Computed values

ScInN2 [I41/amd] by DFT-PBEsol → calculated VBM–CBM gap 1.5 eV
Mg₂O₈SSe [No. 38] by SevenNet-0 (machine-learned potential) → bulk modulus B 59 GPa
Mn₂Te₄Zn [No. 227], +1.6% biaxial strain in the (110) plane by SevenNet-l3i5 (machine-learned potential) → atomic volume 28 Å³ per atom
CoMo [No. 221], on the lattice of WMo by optB88-vdW → magnetic moment per atom 1.2 μB/atom
Nb₃O₈W [No. 65] by DFT-r2SCAN → lattice parameter a 6.989 Å, b 7.026 Å, unit-cell parameter c 5.692 Å, ρ 7.018 g/cc, average nearest-neighbour interatomic distance 1.994 Å, shortest bond length from W to its first coordination sphere 1.924 Å
GeNi [No. 216] by DFT (LDA) → electronic density of states near the Fermi level (within about 0.2 eV) 0.499 states/eV per atom, average Fermi velocity 8.173 10⁵ m/s, relative total energy (Pnma phase taken as zero) 687.9 meV per atom
B1 CTi by GFN1-xTB (tight binding) → atomic volume 10 Å³ per atom; vs measured: volume 10.13 Å³/atom (diffraction)
As₃LaSb₂ [No. 187], +1.5% biaxial strain in the (10-10) plane by PET-OMAD-S (machine-learned potential) → atomic volume 26 Å³ per atom
Ga₂InN₃ [No. 146], -1.2% biaxial strain in the (0001) plane by PBE0@PBE → calculated VBM–CBM gap 2.4 eV
Ge₂O₆PbSr [No. 123] by SevenNet-0 (machine-learned potential) → atomic volume 12 Å³ per atom
N₄Ta₃W₃ [No. 99], +2.25% uniaxial strain along [001] by optB88-vdW → electronic density of states near the Fermi level (within about 0.2 eV) 0.278 states/eV per atom, stress along the uniaxial loading direction (positive for tension) 8.709 GPa
ReSeS [P-3m1] by r2SCAN+D3(BJ) → electronic density of states near the Fermi level (within about 0.4 eV) 0.820 states/eV per atom
rutile FeF2 [P42/mnm] by mBJ → largest on-site spin moment 3.782 μ_B; vs measured: ordered moment 4 μB (for Fe, 23 K)
CoF₈Mn₃ [No. 81] by DFT-r2SCAN → magnetic moment per atom 0.0 μB/atom
Cr₂FeS₂Se₂ [No. 12] by DFT-PBE → shortest bond length from Se to its first coordination sphere 2.473 Å, longest Se–X distance (X = first-shell neighbor) 2.539 Å
Cl₂I₂Ta [No. 71] by r2SCAN+D3(BJ) → longest I–X distance (X = first-shell neighbor) 2.902 Å